Calculated properties

With vdW-DF-cx, we obtain for SnGe2Te3 (Immm, #71) a volume of 29 Å^3/atom. With PW91, we obtain for wurtzite SiGe (P63mc) a calculated VBM–CBM gap of 0.4 eV. Experimentally, Si0.5Ge0.5 (alloy, amorphous) has an optical gap of 1.43 eV (film, hydrogenated a-Si,Ge:H, about 50 at.% Ge, magnetron sputtered, Tauc plot). Calculations on La2CoSiO6 (P4/mmm, #123) with GGA-PBEsol yield a crystal density of 7.134 g/cc, an avg. NN distance rNN of 1.968 Å, a unit-cell parameter a of 3.741 Å, a lattice parameter c of 7.664 Å and an avg. NN distance at the Si site (6 neighbors) of 1.818 Å. Calculations on SnZrSe4 (I-4) (+3% biaxial strain in the (001) plane) with r²SCAN yield an ε⊥ (normal to the (001) plane) of -3.252 %. With PET-OMat-S+D3(BJ) (machine-learned potential), we obtain for ordered W0.5Mo0.5SSe (P-6m2, #187) a volume of 19 Å^3/atom. With WC, we obtain for CoNi3B2 (Fmm2, #42) (uniaxial strain ε = +2% along [001]) a magnetization M of 0.1 μB/atom. Calculations on Pd3Ni3GeSi2 (P-6, #174) with GGA-PBE yield a heat of formation of -0.6 eV atom⁻¹. With r²SCAN, we obtain for AlSb (P4/mmm, #123) (in the GaSb lattice) an avg. NN distance rNN of 2.686 Å and an avg. NN distance at the Al site (6 neighbors) of 2.883 Å. With RPBE, we obtain for AsTaO4 (Cmmm, #65) (external pressure of 4.5 GPa) an electron effective mass of 0.31 m0. Calculations on Hf2ZrS6 (R-3, #148) ((0001) in-plane biaxial strain of +2.25%, no out-of-plane cell relaxation) with GGA-PBE yield an electron effective mass of 0.71 m0. With GLLB-SC, we obtain for PbZnS2 (P3m1, #156) (in the PbZnSe2 lattice) a calculated minimum direct band gap of 1.948 eV. With LDA, we obtain for Ta4NbCr3C4 (Pm, #6) (remark: doubtful: it includes the strain energy of another functional's geometry) a heat of formation of -0.4 eV atom⁻¹. Calculations on ordered YTa0.5Nb0.5O4 (C2, #5) with GGA-PBEsol yield a hole effective mass (harmonic mean over directions) of 1.799 m0, a G_Hill of 72.90 GPa, a Young's modulus (Voigt–Reuss–Hill average) of 189.8 GPa, a ν (Hill average) of 0.302 and a polycrystalline longitudinal sound velocity of 6.218 km/s. Calculations on 2H-WSe2 (P6_3/mmc, #194) (uniaxial strain ε = +1.6% along [1-100]) with vdW-DF-cx yield a volume of 20 Å^3/atom. Experimentally, unstrained WSe2 (P63/mmc) has a volume of 20.26 Å³/atom (diffraction). Calculations on ScInGa2O6 (R3, #146) (R3-type order, 54% pairs of dissimilar atoms) with revTPSS yield a calculated VBM–CBM gap of 2.9 eV. Calculations on ThGeO4 (I4_1/a, #88) (-0.75% (001) biaxial strain) with r²SCAN yield a unit-cell parameter a of 5.113 Å, a lattice parameter c of 11.64 Å, a crystal density of 8.048 g/cc, an avg. NN distance rNN of 1.867 Å, a d_min(Ge–first shell) of 1.765 Å and a longest Ge–neighbour distance in the first coordination sphere of 1.765 Å. Experimentally, unstrained ThGeO4 (scheelite (α), I41/a) has a density of 8.05 g/cm³ (X-ray density). Experimentally, unstrained ThGeO4 (scheelite, I41/a) has a = 5.14, c = 11.54 Å. Calculations on InAs (Pa-3, #205) with PBEsol+D3(BJ) yield a volume of 25 Å^3/atom. Measurements on InAs (F-43m) find a volume of 27.79 Å³/atom (diffraction). Calculations on A-type Y2O3 with SevenNet-0 (machine-learned potential) yield a heat of formation of -3.5 eV atom⁻¹. Measurements on Y2O3 (C) find a formation enthalpy of -1905.3 kJ/mol (298 K). With SevenNet-l3i5 (machine-learned potential), we obtain for ScAlCO (R-3m) a heat of formation of -1.7 eV atom⁻¹. Calculations on VNiSi (F-43m, #216) with GGA-PBE yield a volume of 14 Å^3/atom. Calculations on niggliite (PtSn) with r²SCAN yield a volume of 20 Å^3/atom. In experiments on it, the volume is 19.91 Å³/atom (diffraction). With GGA-PBE, we obtain for CeAu4Si2 (Cmmm, #65) (+3% (100) biaxial strain) (remark: doubtful) a D(E) averaged from about 0.2 eV below to about 0.2 eV above EF of 1.295 states/eV per atom, a spin polarization near EF of 69.13 % and an E_strain of 17.09 meV/atom. With GGA-PBEsol, we obtain for Pb2TiTaO6 (P4/mmm, #123) (+1.6% strain along [110], no Poisson relaxation) a D(E) averaged from about 0.2 eV below to about 0.2 eV above EF of 0.299 states/eV per atom, an E_strain of 2.451 meV/atom and an axial stress under uniaxial loading (tensile positive) of 4.326 GPa. With GGA-PBEsol, we obtain for α-Sn2P2O7 (P2_1/c, #14) (-1% (001) biaxial strain) an E_strain of 1.190 meV/atom and an average in-plane stress (tensile positive) of -0.868 GPa.